First-principles data

DFT-r2SCAN run on ScPdAs (F-43m) (remark: without LO-TO splitting) finished: highest-frequency Γ mode without LO–TO splitting = 229 cm^-1
DFT-r2SCAN run on CMo2 (Pnnm), using the Nb2C cell parameters finished: average distance from each atom to its closest neighbor = 2.150 angstrom, mean distance d_avg of the 3 nearest atoms from the Mo site = 2.188 angstrom
DFT-PBEsol run on BiGa2Sr (P4/mmm) finished: formation energy from the elements = -0.34 eV atom⁻¹
MACE-MPA-0+D3(BJ) (machine-learned potential) run on Be3Zn2O5 (R3m) finished: B_0 = 168 GPa
DFT-r2SCAN run on O16Sn3Zr5 (P1) finished: electron effective mass m* = 0.60 m₀
DFT-PBEsol run on zinc-blende AlAs (F-43m) finished: formation energy from the elements = -0.44 eV atom⁻¹; vs measured: formation enthalpy = -120 kJ/mol (298 K, thermochemical tables)
r2SCAN+rVV10 run on S4Te2Zr3 (P3m1) finished: mass per unit volume = 4.762 g cm⁻³, average distance from each atom to its closest neighbor = 2.640 angstrom, a-axis length = 3.766 angstrom, c lattice constant = 18.65 angstrom, mean distance d_avg of the 6 nearest atoms from the Zr site = 2.680 angstrom
PBEsol+DMFT run on CoRh2Ta (P4/mmm) finished: largest screened d-shell local moment in the paramagnetic phase = 0.319 μ_B, largest instantaneous d-electron local moment = 1.503 μ_B, quasiparticle mass enhancement = 1.388
DFT-PBEsol run on Co2FeSi (Fm-3m), -3.6% [001] uniaxial strain, lateral dimensions fixed finished: electronic DOS in a window of about ±0.2 eV centered on the Fermi energy = 1.200 states/eV per atom, mean carrier speed at the Fermi energy = 2.154 10⁵ m/s, spin polarization near E_F = -68.29 %, highest spin moment of any atom = 2.627 μ_B, E_strain = 13.82 meV/atom, σ (uniaxial, tension positive) = -10.92 GPa; vs measured: unstrained Co2FeSi (L2_1 full Heusler, Fm-3m): ordered moment = 2.6 μB (for Fe, 300 K, XMCD at L2)
vdW-DF run on Au2CoO2S2Sr2 (I4/mmm) finished: electronic DOS in a window of about ±0.2 eV centered on the Fermi energy = 0.486 states/eV per atom, spin polarization near E_F = -80.67 %, highest spin moment of any atom = 2.061 μ_B
DFT-PBEsol run on ordered Al0.5In1.5O3 (R3) finished: B_0 = 178 GPa
DD-RSH-CAM run on AsBaFMg (P4/nmm) finished: calculated energy gap = 2.60 eV
WC run on CGaLa3 (Pm-3m), using the Gd3GaC cell parameters finished: electronic DOS in a window of about ±0.2 eV centered on the Fermi energy = 0.744 states/eV per atom
rVV10 run on SiTe2 (Ibam) finished: volume = 34.6 Å³/atom
DFT-PBEsol run on ordered Mg0.5Cd0.5S (R3m), pressure: 6 GPa (remark: without LO-TO splitting) finished: highest-frequency Γ mode without LO–TO splitting = 384 cm^-1
optB86b-vdW run on InLu3S (Pm-3m), using the Sc3InS cell parameters finished: calculated energy gap = 0.00 eV